Computed values

r2SCAN meta-GGA gives B4FeMn3 (Pm, monoclinic) a stiffness coefficient c46 of -5.9 GPa. r2SCAN+U+rVV10 gives MnIrBr6 (P-31m) an ε′(633 nm) of 4.1 and an imaginary dielectric function ε2(633 nm) of 0.57. r2SCAN meta-GGA gives Ba3In8Sn3 (Immm, orthorhombic) an absorptive part of the interband relative permittivity at 3 eV of 12 and an absorptive part of the interband relative permittivity at 5 eV of 3.7. r2SCAN meta-GGA predicts that Al3Ga2Sc2 (C2/m, monoclinic) has a resistivity–mean free path product along the worst axis of 21.3 ×10⁻¹⁶ Ω m². r2SCAN meta-GGA gives AlSiTa6 (Pm-3, cubic) an absorptive part of the interband relative permittivity at 3 eV of 16 and an absorptive part of the interband relative permittivity at 5 eV of 10. r2SCAN meta-GGA predicts that MgAg2Ga4 (Imm2) has a 4d orbital population per Ag atom (occupied states) of 9.8, an EF-referenced center of mass of the occupied Ag 4d partial DOS of -5.40 eV, a 4s orbital population per Ga atom (occupied states) of 1.3, an EF-referenced center of mass of the occupied Ga 4s partial DOS of -6.06 eV, a 4p orbital population per Ga atom (occupied states) of 2.3 and an EF-referenced center of mass of the occupied Ga 4p partial DOS of -3.53 eV. HSE06 hybrid DFT gives ordered SrTe0.75Se0.25 (P2/c, monoclinic) a calculated smallest valence-to-conduction band separation at the same k-point of 2.50 eV, a calculated fundamental gap including spin–orbit effects of 2.23 eV and a calculated SOC-corrected minimum direct gap of 2.23 eV. r2SCAN meta-GGA gives La2Ni2Zn15 (R-3m, rhombohedral) an ε′(633 nm) of -6.9 and an imaginary dielectric function ε2(633 nm) of 25. r2SCAN meta-GGA predicts that Sm4Mg7Ge6 (C2/m) (remark: metallic, and in good metals electrons carry most of the heat) has a B/G ratio of 1.37, a compressional wave velocity of 4.95 km s⁻¹, a transverse wave speed cT of 3.01 km s⁻¹, a mean sound velocity vm of 3.33 km s⁻¹, a Debye characteristic temperature of 352 K and a κ_min of 0.77 W m-1 K-1. HSE06 hybrid DFT predicts that AgCsPSe3 (P2_1/c, monoclinic) has a calculated smallest valence-to-conduction band separation at the same k-point of 2.66 eV and a calculated fundamental gap including spin–orbit effects of 2.40 eV. Experiment gives AgCsPSe3 (P21/c) a band gap of 2.55 eV (powder, 295 K, diffuse reflectance). r2SCAN meta-GGA predicts that B2HoRh3 (P6/mmm, hexagonal) has an ε′(633 nm) of -2.2 and an imaginary dielectric function ε2(633 nm) of 16. r2SCAN meta-GGA gives TbMo2SbO9 (C2/c) a 5p orbital population per Sb atom (occupied states) of 1.5, a Sb 5p-band center vs. VBM (occupied states) of -3.11 eV, a 2p orbital population per O atom (occupied states) of 4.8 and an O 2p-band center vs. VBM (occupied states) of -2.60 eV.